formula & symmetry & system & expt. & functional & remark & result \\
\hline
ZnNaK2F6 & Fm-3m, No. 225 & (110) facet, film 5.9 angstroms in thickness & - & BEEF-vdW & - & workfunction 7.7 eV \\
ordered Ba0.5Sr0.5Mg2Ti2O7 & Cm, No. 8 & - & - & optPBE-vdW & doubtful: it includes the strain energy of another functional's geometry & E_f -3.1 eV per atom \\
InSn & P-6m2 & Pb substituting for In, 1 in 18 & - & r2SCAN & - & ⟨dNN⟩ (dopant site, 12-fold coordination) 3.407 Å; volume change per atom 0.598 % \\
Zr2WCr2Mo & C2/m & - & - & PET-OMat-S (machine-learned potential) & - & transverse wave speed cT in a polycrystalline solid 2.571 km s⁻¹; θD from the mean sound velocity 335.5 K \\
In4Mg7Ca3 & P-1, No. 2 & neutral hydrogen interstitial, supercell of 28 atoms & - & r2SCAN & - & max. displacement of host atoms 0.129 Å \\
ordered Hf0.8Zr0.2SSe & Cm, No. 8 & - & - & r2SCAN+D3(BJ) & - & hole effective mass mh* harmonically averaged over directions 0.324 m_e \\
HfCaSiO5 & C2/c, No. 15 & - & - & HSE06 & - & calculated largest gap near EF 6.676 eV; calculated occupied-unoccupied gap 6.676 eV \\
Ag4TeSe5 & I4/m & - & - & LAK & - & E_f 0.0 eV per atom \\
Bi2Pb3S6 & P-1, No. 2 & - & - & r2SCANh & - & calculated largest gap near EF 1.272 eV; calculated occupied-unoccupied gap 1.272 eV \\
YNiGa2 & Cmcm & - & volume = 17.18 Å³/atom (diffraction) & PET-OMat-S (machine-learned potential) & - & V/N 17 A^3/atom \\
TiKS2 & R3m, No. 160 & neutral sulfur vacancy (site 2 of 2), 28-atom cell, chemical potentials of the pure elements & - & PBEsol & - & defect formation energy 3.5 eV \\
Zr3S5Te & - & isolated sheet & - & r2SCAN & - & calculated largest gap near EF 1.182 eV; calculated occupied-unoccupied gap 1.182 eV \\